Simulation summary

formula	space group	case	method	remark	top optical phonon [cm-1]	expt.
Cr5W3	No. 123	-	MACE-MPA-0 (machine-learned potential)	without LO-TO splitting	301	-
ordered Ga0.5Al0.5N	No. 166	-	PBEsol	without LO-TO splitting	683	-
ordered ZnSe0.8Te0.2	No. 119	+1% biaxial strain in the (100) plane	HSE06	without LO-TO splitting	233	-
Ga2AlBP4	P3m1	-	r²SCAN	without LO-TO splitting	694	-
SnRb2F2Cl4	No. 12	on the lattice of Rb2GeF2Cl4	HSE06	without LO-TO splitting	540	-
Mo2W2S7Se	No. 156	+1.5% biaxial strain in the (0001) plane, other dimensions held	GFN1-xTB (tight binding)	doubtful: it relaxed to a cell whose proportions differ from the given one's by over 8%; without LO-TO splitting	433	-
AlNbO4	P21/c	on the lattice of ScNbO4	r²SCAN	without LO-TO splitting	738	-
ordered HgSe0.4Te0.6	No. 160	-	Stillinger-Weber (force field)	without LO-TO splitting	206	-
ZrAgIn	P63/mmc	-	r²SCAN	without LO-TO splitting	201	-
CsGeTlCl6	No. 149	-	PET-MAD-S 1.6+D3(BJ) (machine-learned potential)	without LO-TO splitting	245	-
YAl2	P6/mmm	+1% biaxial strain in the (0001) plane	r²SCAN	without LO-TO splitting	357	-
RbTlCuAuI4	C2	+1% uniaxial strain along [100], other dimensions held	r²SCAN	without LO-TO splitting	243	-
4H-SiC	-	+4.5% shear strain between [0001] and [1-100]	PBEsol	without LO-TO splitting	907	unstrained SiC (3C (zinc blende), F-43m): highest zone-centre phonon = 797.5 cm⁻¹ (292 K, FTIR reflectance)
CoCuSn2	I-4m2	-	PBEsol	without LO-TO splitting	192	-
Nb2VTiN2	No. 44	-	PBEsol	without LO-TO splitting	702	-
Nb4TiTaSi4	No. 83	+0.5% biaxial strain in the (001) plane	SevenNet-0 (machine-learned potential)	without LO-TO splitting	387	-